[r²SCAN+rVV10] NH4CdCl3-type RbSnI₃: first-step mass loss due to I release = 32.5 %
[HSE06] NaCuSe (P4/nmm): calculated minimum direct band gap = 1.22 eV
[PBEsol+DMFT at 600 K with a fixed double counting, paramagnetic] hexagonal Ni₂P: paramagnetic DMFT band gap = 0.0 eV, DMFT quasiparticle mass enhancement m*/mb = 1.3, Sommerfeld parameter γ per f.u. in dynamical mean-field theory (DMFT) = 5.4 mJ/(mol K²), maximum DMFT instantaneous local moment √⟨m_z²⟩ = 1.00 μ_B, maximum persistent local moment μ_loc (one Cartesian component, paramagnetic DMFT) = 0.1 μ_B [experimental value: band gap = 0 eV (metallic, no gap)]
[HSE06] Pb₂Sn₃Te₅ (R3̄m, rhombohedral): calculated band-gap energy = 0.61 eV
[r2SCAN] Y₂Ru₂BeB₃ (P2₁, monoclinic): N_B,p(EF) = 0.139 per eV per atom of any kind
[r2SCAN] LiMn2N2 (I4/mmm): maximum local moment m_max = 3.33 μ_B, Js = 0.00 T, magnitude of the spin polarisation of the Fermi-level density of states = 0.0 %, energy gain of the FM state over the most stable alternative spin configuration = -214 meV per magnetic atom
[r2SCAN] ordered Cs₀.₅Li₀.₅F (Ima2, orthorhombic): heat of formation = -2.96 eV/atom
[r2SCAN] CuB6S3 (R-3): heat of formation = -0.18 eV/atom
[r²SCANh] CaYH5 (P4/mmm): V/N = 10.5 A^3/atom
[HSE06] ordered Sc₀.₅Al₀.₅N (P3m1, trigonal): V/N = 11.2 A^3/atom
[HSE06] LiCaP (P6₃/mmc, hexagonal): calculated band-gap energy = 1.93 eV
[r2SCAN] Li₂ThPb (Fm3̄m, cubic): V/N = 21.4 A^3/atom
[PBE] Li₃LaSb₂ (P3̄m1, trigonal): heat of formation = -0.89 eV/atom
[HSE06] tetragonal AgI (P4/nmm, tetragonal): calculated band-gap energy = 2.38 eV [experimental value: AgI (P63mc): band gap = 2.8 eV]
[PBEsol] UAsN (P4/nmm, tetragonal): maximum local moment m_max = 1.17 μ_B, Js = 0.36 T, magnitude of the spin polarisation of the Fermi-level density of states = 86 %, energy gain of the FM state over the most stable alternative spin configuration = 11 meV per magnetic atom
[HSE06 under pressure (with r²SCAN's cells and pressures)] Cs₅S₂Cl (P2₁2₁2₁, orthorhombic): volume deformation potential aV of the smallest direct HSE06 gap = -3.25 eV
[PBE] NaLa₂TaO₆ (P2₁/c, monoclinic): V/N = 14.3 A^3/atom
[r2SCAN] MgH2 (I41/amd): net magnetization = 0.00 μB/atom
[diffusion Monte Carlo on cohesion (with LDA's fixed nodes, against r²SCAN)] Be₁₈Al₂SiC₁₁ (P3m1, trigonal): DMC correction to E_coh = -0.26 eV/atom
[optB86b-vdW] TaI₃Br₂ (P6₃/mmc, hexagonal): heat of formation = -0.55 eV/atom
[r²SCAN+rVV10] CuFe2VS4 (Fmm2): heat of formation = -0.67 eV/atom
[r2SCAN] Li₂Fe₃Ni₉SiP₆ (P6̄, hexagonal): net magnetization = 0.30 μB/atom
[HSE06] NaV₂HSe₂ (C2/m, monoclinic): heat of formation = -1.12 eV/atom
[r2SCAN] RaMg₂As₂ (P3̄m1, trigonal): net magnetization = 0.00 μB/atom